Simulation summary

- Fe2Ni (No. 71), +2% biaxial strain in the (010) plane: MACE-MPA-0 (machine-learned potential) elastic strain energy 2.252 meV atom⁻¹, mean in-plane normal stress in the tension-positive convention 1.180 GPa
- C4H6N4O3Se2 (No. 2): HSE06+D3 maximum first-shell bond length around oxygen 1.612 angstrom
- C8H10N2 (No. 14), at 2 GPa: rVV10 average volume per atom 7.8 Å^3/atom [lab value: C8H10N2 (P21/c) at ambient pressure: volume = 9.35 Å³/atom (295 K, diffraction)]
- Fe7Ni2 (No. 164), +3.6% biaxial strain in the (0001) plane: HSE06 total magnetic moment per atom 2.48 μ_B/atom
- hcp Fe, spins up-up-down: WC average DOS within approximately ±0.4 eV of the Fermi level 1.240 states/eV per atom, max. atomic spin moment ms 0.194 Bohr magnetons [lab value: Fe (γ (fcc)): ordered moment = 0.7 μB (for Fe, precipitates in fcc copper, 1.5-4.6 K, neutron diffraction)]
- Na2HgSiSe3Te (No. 8): PET-MAD-S 1.6 (machine-learned potential) formation enthalpy -0.72 eV atom⁻¹
- Ba7Y3O2 (Cmmm): r2SCAN (remark: doubtful: it relaxed to a cell whose proportions differ from the given one's by over 8%) bulk modulus B0 15 GPa
- Mn2Ga2S5 (No. 194): r2SCAN+rVV10 (remark: not the ground state) calculated band gap 0.20 eV [lab value: Mn2Ga2S5 (P-3m1): band gap = 1.58 eV (powder, diffuse reflectance)]
- FePd7 (No. 139): PBEsol total magnetic moment per atom 0.67 μ_B/atom
- InSeBr (P3m1): LDA hole effective mass mh* harmonically averaged over directions 0.614 m₀
- Sr3Mg2Ag2Sb4 (No. 164): r2SCAN bulk modulus B0 45 GPa
- TiPt2Al (No. 123), -2% biaxial strain in the (001) plane: HSE06 average DOS within approximately ±0.2 eV of the Fermi level 0.310 states/eV per atom, mean Fermi speed 6.465 10⁵ m/s, mean in-plane normal stress in the tension-positive convention -7.862 GPa
- Ni7Ge2Si2 (P3m1): r2SCAN lattice constant a 3.889 angstrom, length of lattice vector c 9.837 angstrom, calculated density 7.891 g/cm3, ⟨dNN⟩ 2.311 angstrom
- TlCuTiSe3 (No. 11): PET-OMAD-S (machine-learned potential) VRH shear modulus G 14.61 GPa, E_Hill 38.97 GPa, Poisson's ratio (Voigt–Reuss–Hill average) 0.333, longitudinal sound speed in the polycrystalline material 2.895 km s⁻¹, transverse acoustic velocity vT in polycrystalline form 1.447 km s⁻¹, elastic Debye temperature θD 172.7 K
- InGa3Al4N8 (P3m1), +2.25% uniaxial strain along [0001], other dimensions held: EV93 conduction-band effective mass 0.31 m₀
- Nb2GaC MAX phase (No. 194), +0.8% uniaxial strain along [11-20]: PBEsol+DMFT calculated band gap 0.00 eV
- Ba3Sn2O7 (No. 65), -1.6% biaxial strain in the (100) plane: HSE06 calculated band gap 3.57 eV
- n = 2 Ruddlesden–Popper Ba3Hf2S7: LAK (remark: doubtful: it includes the strain energy of another functional's geometry) formation enthalpy -2.21 eV atom⁻¹
- CdCl3 (No. 5): PBEsol formation enthalpy -0.81 eV atom⁻¹
- Ta2CoAl4 (Cm): r2SCAN calculated density 8.214 g/cm3, ⟨dNN⟩ 2.605 angstrom, lattice constant a 10.58 angstrom, unit-cell parameter b 2.952 angstrom, length of lattice vector c 6.999 angstrom, conventional-cell β 102.0 deg
- ordered Hf0.5Ti0.5VN2 (No. 25), +0.8% uniaxial strain along [001]: PET-OMat-S (machine-learned potential) average volume per atom 9.9 Å^3/atom
- RuRhCo6 (No. 25): PBEsol average volume per atom 11.2 Å^3/atom
- CaCrCl6 (R-3): r2SCAN elastic tensor component C13 19.34 GPa, elastic tensor component C33 46.51 GPa, elastic tensor component C44 17.68 GPa, max. atomic spin moment ms 2.410 Bohr magnetons, Poisson's ratio (Voigt–Reuss–Hill average) 0.289, longitudinal sound speed in the polycrystalline material 4.092 km s⁻¹
- ZrTi2Pt3Si3 (No. 156), -1% biaxial strain in the (0001) plane: HSE06 (remark: doubtful: the result may have an error that comes from the set-up or the analysis) conduction-band effective mass 0.72 m₀
- Cd6S5Se (No. 160): Stillinger-Weber (force field) lowest optical-branch frequency at the BZ center (negative for an imaginary mode) 42.47 cm⁻¹
- VCo2PdN (No. 123): PET-OMat-S (machine-learned potential) bulk modulus B0 187 GPa
- TiRhP (No. 62): PBEsol formation enthalpy -1.26 eV atom⁻¹
- C14H22Cl2Cu2N4O2 (P-1), at 4 GPa: LDA calculated band gap 0.85 eV
- BeMg2Se2Te (No. 156): PBEsol elastic Debye temperature θD 256.4 K
- brannerite-type ZnV2O6, +3% biaxial strain in the (010) plane: r2SCAN lattice constant a 9.539 angstrom, unit-cell parameter b 3.415 angstrom, calculated density 4.275 g/cm3, ⟨dNN⟩ 1.745 angstrom, maximum first-shell bond length around oxygen 1.831 angstrom, strain along the (010) plane normal -2.301 % [lab value: ZnV2O6 (C2/m): a = 9.245, b = 3.528, c = 6.573 Å (powder XRD, on the paper's own axes); unstrained ZnV2O6 (C2): density = 4350 kg/m³]
- SrCaNI (No. 160): r2SCAN conduction-band effective mass 0.53 m₀
- Pt4GeSe5 (No. 166): PBEsol average volume per atom 18.2 Å^3/atom